We ran HSE06 on cubic Ba₂HgMoO₆ (Fm3̄m, cubic) and found that its volume is 15 Å³ per atom.
When monoclinic InGaB₂P₄ (C2, monoclinic) (C2-ordered) is calculated with r²SCAN, the volume is 17 Å³ per atom.
When triclinic CuWO₄ (+1% uniaxial deformation along [001]) is calculated with PET-OMAD-S (machine-learned potential), the volume is 11 Å³ per atom. When unstrained CuWO4 (P-1) is measured, the volume is 11.02 Å³/atom (diffraction).
When orthorhombic Hf₅C₄As (Immm, orthorhombic) is calculated with HSE06, the volume is 14 Å³ per atom.
We ran PET-OMat-S (machine-learned potential) on monoclinic Sn₃GeSi₈ (Cm, monoclinic) and found that its volume is 26 Å³ per atom.
When orthorhombic Ga₄Al₄P₅As₃ (Pmm2, orthorhombic) (under 2 GPa pressure) is calculated with SevenNet-0 (machine-learned potential), the volume is 21 Å³ per atom.
We ran r²SCAN on Mg3Y3AuSi2 (P-62m) and found that its volume is 22 Å³ per atom.
We ran PBEsol on orthorhombic Al₂S₃ (Imm2, orthorhombic) and found that its volume is 21 Å³ per atom.